First-principles data

Formula	Space group	Case	Functional	Remark	Result	measured
Ca3ZnF8	Cmmm	-3.6% biaxial strain in the (100) plane, other dimensions held	MACE-MPA-0 (machine-learned potential)	-	energy relative to the unstrained cell 24.34 meV/atom; mean in-plane stress, positive in tension -7.698 GPa	-
PdTiZr$_2$Si$_4$	Pm	+3% uniaxial deformation along [001]	DFT-r2SCAN	-	longest distance from Si to its first shell of neighbours 3.428 Å; mean transverse strain -0.883 %	-
Ni$_5$CoFeMn	P4/mmm	in the unit cell of MnFePtNi$_5$	DFT (LDA)	doubtful	density of states within about 0.2 eV of the Fermi level 1.081 states/eV per atom; spin polarisation near the Fermi level -22.33 %	-
TiPbCu$_2$O$_4$	I-4m2	P = 20 GPa	DFT-PBE	-	volume 11.6 Å³/atom	-
Ge3Si3N8	C2	+1.2% biaxial strain in the (010) plane	DFT-PBE	-	longest distance from Ge to its first shell of neighbours 1.892 Å; strain normal to the (010) plane -1.233 %	-
Tl2CdGeTe4	I-42m	-	DFT-PBE	-	volume 34.0 Å³/atom	volume = 31.08 Å³/atom (175 K, diffraction)
V$_6$Na$_3$O$_{13}$	C2/m	-	PBE+U	-	volume 11.8 Å³/atom	-
AlN (aluminium nitride)	Pa-3	-	WC	doubtful: it includes the strain energy of another functional's geometry	energy of formation -1.13 eV/atom	AlN (wurtzite, P63mc): formation enthalpy = -1.65 eV/atom (300 K)
Ni$_2$RuSi	Fm-3m	-	DFT-PBE	-	density 8.578 g/cm³; mean distance to the nearest neighbour 2.493 Å; lattice constant a 5.758 Å; mean distance from the Si site to its 8 nearest neighbours 2.493 Å	-
Sn$_3$CaBa$_2$O$_9$	P4/mmm	-	DFT (LDA)	doubtful: the gap is so narrow that the bands may be inverted	mean electron mass 0.12 m_e	-
Zr$_2$PbBaO$_6$	Amm2	-	DFT-r2SCAN	doubtful: it includes the strain energy of another functional's geometry	energy of formation -3.18 eV/atom	-
Ga$_2$InAl$_5$Sb$_2$As$_6$	Pm	-2% uniaxial deformation along [010]	r²SCAN+rVV10	-	hole mass (harmonic mean over directions) 0.287 m_e	-
1T-stannic selenide	P-3m1	(0001) in-plane biaxial strain of -1%	PBE+D3(BJ)	-	lowest optical phonon at the zone centre (negative if imaginary) 123.2 cm⁻¹	-
3R-molybdenum(IV) selenide	R3m	-	GFN1-xTB (tight binding)	doubtful: it relaxed to a cell whose proportions differ from the given one's by over 8%	volume 20.2 Å³/atom	-
NbTiC$_2$	P4/mmm	-	DFT-PBE	-	density 6.360 g/cm³; mean distance to the nearest neighbour 2.200 Å; lattice constant a 3.127 Å; lattice constant c 4.399 Å; mean distance from the Nb site to its 6 nearest neighbours 2.208 Å	-
TiZr$_6$HfN$_8$	P2/m	-	SevenNet-l3i5 (machine-learned potential)	without LO-TO splitting	top optical phonon 528 cm-1	-